Computed values

| Crystal | Space group | Functional | Remark | Result | measured |
|---|---|---|---|---|---|
| pyrite-type manganese ditelluride | - | PBE+D3 | D3 may have made this false | lattice parameter a 6.444 Å | a = 6.94 Å (cP12) |
| Cd4As2Br3 | Pa-3 | rVV10 | - | lattice parameter a 12.844 Å | a = 12.625 Å (150 K, diffraction) |
| alpha-lithium iridate | - | RPBE | - | lattice parameter a 5.392 Å; b-axis lattice constant 8.573 Å; lattice parameter c 5.306 Å; angle between the a and c axes 110.81 degrees | a = 5.17, b = 8.937, c = 5.123 Å (powder XRD, on the paper's own axes) |
| cobalt monophosphide | Pnma | r2SCAN0 | - | lattice parameter a 5.031 Å; b-axis lattice constant 3.228 Å; lattice parameter c 5.655 Å | a = 5.076, b = 3.281, c = 5.599 Å (diffraction, on the paper's own axes) |
| α-beryllium hydride | Ibam | r2SCAN+rVV10 | - | lattice parameter a 4.063 Å; b-axis lattice constant 8.906 Å; lattice parameter c 7.609 Å | a = 4.16, b = 9.082, c = 7.707 Å (diffraction, on the paper's own axes) |
| Fe3C-type Pd3Si | - | vdW-DF3-opt2 | - | lattice parameter a 5.773 Å; b-axis lattice constant 7.584 Å; lattice parameter c 5.308 Å | a = 5.735, b = 7.555, c = 5.26 Å (diffraction, on the paper's own axes) |
| CdI2-type cobalt(II) bromide | - | r2SCAN+rVV10 | - | lattice parameter a 3.719 Å; lattice parameter c 6.061 Å | a = 3.728 Å (CdI2 type) |
| FeTe2O5Br | P21/c | r2SCAN | - | lattice parameter a 13.525 Å; b-axis lattice constant 6.624 Å; lattice parameter c 14.435 Å; angle between the a and c axes 108.10 degrees | - |